Computed values

According to r²SCAN, La3RuSn in Fmmm has a volume of 28.3 Å³ per atom.

At the PET-OMat-S (machine-learned potential) level, NiPdAu2In in P3m1 shows a volume of 18.2 Å³ per atom.

At the GGA-PBEsol level, Y2ZnSnO6 in C2/m (under an applied pressure of 5 GPa) shows a volume of 11.9 Å³ per atom.

Experimentally, unstrained TiIr (P4/mmm) has a volume of 14.74 Å³/atom (diffraction). At the r²SCAN level, TiIr in P4/mmm (-1.6% uniaxial strain along [001]) shows a volume of 14.8 Å³ per atom.